DFT results

Ca2MgTe3 (#164) by SCAN+rVV10 → formation energy -1.52 eV/atom
TaS2 (#166), +6.75% shear deformation between [11-20] and [1-100] by vdW-DF2 (remark: without LO-TO splitting) → highest zone-center phonon 345 cm-1 [expt.: unstrained TaS2 (2H, P63/mmc): highest zone-centre phonon = 400 cm⁻¹ (Raman spectroscopy)]
TaWS3Te (#156), uniaxial [1-100] strain of +3%, laterally clamped by r²SCAN+D3(BJ) → mean distance to the nearest neighbour 2.496 Å, shortest distance from Ta to its first shell of neighbours 2.473 Å, longest distance from Ta to its first shell of neighbours 2.500 Å
ordered Zr0.75Ti0.25Se0.5Te1.5 (#10), -1% biaxial strain parallel to (001) by rVV10 → density of states within about 0.4 eV of the Fermi level 0.389 states/eV per atom, energy relative to the unstrained cell 1.275 meV/atom, mean in-plane stress, positive in tension -0.687 GPa
VWRhPt (#47) by PBEsol+SOC → density of states within about 0.2 eV of the Fermi level 0.570 states/eV per atom, mean Fermi velocity 5.478 10⁵ m/s
TiSnPtSe6 (Cm) by rVV10 → lowest optical phonon at the zone centre (negative if imaginary) 33.05 cm⁻¹
ZnInGaSeS2Te (#1) by PBEsol → hole mass (harmonic mean over directions) 0.284 m_e, shear modulus (Hill average) 21.02 GPa, Young's modulus (Hill average) 53.37 GPa, highest zone-centre vibration of the computed cell 324.8 cm⁻¹, energy of mixing from ZnInGaSe3Te and ZnInGaS3Te in the P1 structure 1.783 meV/atom, Poisson's ratio (Hill average) 0.270
ordered CdS0.5Se0.25Te0.25 (#38) by PET-OMat-S+D3(BJ) (machine-learned potential) → bulk modulus 51 GPa
YMoN3 (Ama2) by rev-vdW-DF2 (remark: doubtful) → electron effective mass 0.67 m_e
La2CdCu (#123) by HSE06 (remark: without LO-TO splitting) → highest zone-center phonon 110 cm-1
monoclinic InSe (C2/m) by r²SCAN+D3(BJ) (remark: doubtful: two programs disagree under rev-vdW-DF2) → calculated band gap 1.35 eV [expt.: InSe (layered): band gap = 1.29 eV (indirect)]
ZnSnBi2 (#160) by OFR2 → density of states within about 0.2 eV of the Fermi level 0.142 states/eV per atom
beta-PbO (Pbcm), +1% biaxial strain in the (100) plane, other dimensions held by rVV10 (remark: without LO-TO splitting) → highest zone-center phonon 394 cm-1
K3RbBeAs2 (#160) by PBEsol (remark: doubtful) → static dielectric constant 8.6
YPd (Cmcm), +2.4% uniaxial strain along [010] by vdW-DF → volume 23.5 Å³/atom
Ag2CuPSe4 (#82) by MACE-MPA-0 (machine-learned potential) → bulk modulus 48 GPa